crystal; symmetry; case; method; remark; result; lab value
Cs2CaTa6Cl18; R-3, No. 148; -; r2SCAN; -; static permittivity 6.6; -
delafossite silver aluminate; R-3m, No. 166; -; r2SCAN; -; "Frohlich coupling (hole) 1.8; Frohlich coupling (electron) 1.0"; -
Sr6TeSe3S2; C2/m, No. 12; for T = 600 K; r²SCAN+rVV10; -; "median free path (heat carriers) 19 nm; median speed (heat carriers) 2.2 km/s; median lifetime (heat carriers) 8.4 ps"; -
half-Heusler TiNiSn; F-43m; electrons; r²SCAN with spin–orbit coupling; The undoped crystal's own electrons and holes change the coefficient by 10 μV/K or more up to 10¹⁹ per cm³ at 600 K and up to 10²⁰ at 900 K, and the second set's often at heavier doping and lower temperature too. Those values hang on the gap, and on giving electrons and holes the same relaxation time. HSE06 gives these bands a gap of 0.60 eV; "Seebeck coefficient at 300 K (doping 1e+18 per cm³) -592 μV/K; Seebeck coefficient at 300 K (doping 1e+19 per cm³) -394 μV/K; Seebeck coefficient at 300 K (doping 1e+20 per cm³) -204 μV/K; Seebeck coefficient at 300 K (doping 1e+21 per cm³) -64 μV/K"; -
Si3C; P-4m2, No. 115; Si 2p3/2; HSE06; The crystal has few states at the Fermi level, so the lifted electron may raise that level in the supercell, and the energy with it. In r2SCAN such crystals' lines lay up to 0.8 eV above those with the electron taken out; binding energy from the Fermi level 99.58 eV; -
KPrPdO3; C2/m; -; r2SCAN; -; "strongest infrared line 631 cm-1; strongest infrared line's intensity 1120 km/mol; total infrared intensity 3858 km/mol; highest polar longitudinal frequency 711 cm-1"; -
delafossite YbAgO2; -; -; r2SCAN; -; volume 15.8 Å³/atom; volume = 14.95 Å³/atom (diffraction)
K2NaAlP2; Ibam; -; r²SCAN+rVV10; -; energy of formation -0.71 eV/atom; -